| crystal | symmetry | case | experiment | theory | remark | result |
|---|---|---|---|---|---|---|
| MnFeNi₂ | I4̄m2 | -0.75% uniaxial deformation along [100] | - | PBEsol | not the ground state; doubtful: the cells may be in different spin or electronic states, so their differences needn't come from the stated change | lattice constant c 7.358 Å; density 8.487 g/cm³; mean distance to the nearest neighbour 2.464 Å; shortest distance from Mn to its first shell of neighbours 2.464 Å; longest distance from Mn to its first shell of neighbours 2.547 Å; mean transverse strain 4.730 % |
| LiZnP | F-43m | - | highest zone-centre phonon = 363 cm⁻¹ (Raman scattering) | MACE-MPA-0 (machine-learned potential) | without LO-TO splitting | top optical phonon 356 cm-1 |
| LaNdFeO₄ | I4mm | - | - | r2SCAN | doubtful: it includes the strain energy of another functional's geometry | energy of formation -2.97 eV/atom |
| HfCoSiGe | Pm | - | - | MACE-MPA-0 (machine-learned potential) | - | bulk modulus 102 GPa |
| Ta₄Ge₃C | P4̄3m | - | - | PBE | - | density 9.186 g/cm³; mean distance to the nearest neighbour 2.243 Å; lattice constant a 5.566 Å; mean distance from the Ta site to its first shell of neighbours 2.061 Å |
| TaP | P6̄m2 | - | - | PBE | - | lowest optical phonon at the zone centre (negative if imaginary) 330.1 cm⁻¹ |
| ZrMoO5 | Pmn21 | - | - | PBEsol | - | calculated band gap 0.96 eV |
| TiNbCo₄Al₂ | R3̄m | - | - | PET-OMat-S (machine-learned potential) | - | bulk modulus 179 GPa |
| zinc-blende AlP | F4̄3m | biaxial ε_∥ = +2.4%, (110) plane | unstrained AlP (F-43m): smallest direct gap = 3.62 eV | PBE+D3(BJ) | - | calculated smallest direct gap 2.766 eV |
| ordered W₀.₅Mo₀.₅Se₂ | P6̄m2 | biaxial ε_∥ = +1.2%, (0001) plane | - | PET-MAD-S 1.6+D3(BJ) (machine-learned potential) | - | energy relative to the unstrained cell 3.747 meV/atom; mean in-plane stress, positive in tension 2.350 GPa |
| monoclinic Cu₂GeS₃ | Cc | - | - | PBEsol | - | volume 17.9 Å³/atom |
| Li₂S | P4₂/mnm | - | Li2S (Fm-3m): volume = 15.62 Å³/atom (diffraction) | r2SCAN+D3(BJ) | doubtful | volume 17.5 Å³/atom |
| Ni | Fm-3m | - | bulk modulus = 176 GPa (fcc, commercial purity) | LDA | - | bulk modulus 256 GPa |
| corundum-type Ti2O3 | R-3c | +1% biaxial strain in the (10-10) plane | - | PBEsol | - | energy relative to the unstrained cell 2.158 meV/atom; mean in-plane stress, positive in tension 3.363 GPa |
| Hf2ZrC3 | Cmcm | -1.6% biaxial strain in the (001) plane | - | PBE | - | longest distance from C to its first shell of neighbours 2.352 Å; strain normal to the (001) plane 0.657 % |
| ordered Sn₀.₂₅Si₀.₇₅O₂ | Cmmm | at the lattice parameters of SnGe₃O₈ | - | GLLB-SC | - | hole mass (harmonic mean over directions) 2.679 m_e |
| AgCu₄NiSn₂ | Amm2 | biaxial ε_∥ = +0.5%, (100) plane | - | PBEsol | - | volume 14.4 Å³/atom |
| ordered YTa₀.₅Nb₀.₅O₄ | C2 | -1.5% uniaxial deformation along [001] | - | PBEsol | - | longest distance from O to its first shell of neighbours 1.939 Å; mean transverse strain 0.492 % |
| ScInO3 | R3c | - | - | WC | - | calculated band gap 2.65 eV |
| PFeO₃ | P4mm | pressurized to 5 GPa | - | LDA+U | - | net moment 1.00 μB/atom |
| Mn₄GeP₈ | I4₁/a | - | - | PBE | - | volume 15.8 Å³/atom |
| Hf₄ZrC₂N₃ | Imm2 | - | - | PBE | - | density of states within about 0.2 eV of the Fermi level 0.243 states/eV per atom |
| LiAg3I4 | C2/m | - | - | MACE-MPA-0 (machine-learned potential) | without LO-TO splitting | top optical phonon 159 cm-1 |
| Cu₃In₂AlO₆ | C2/m | biaxial ε_∥ = +1%, (001) plane | - | PBE | doubtful | hole mass (harmonic mean over directions) 2.744 m_e |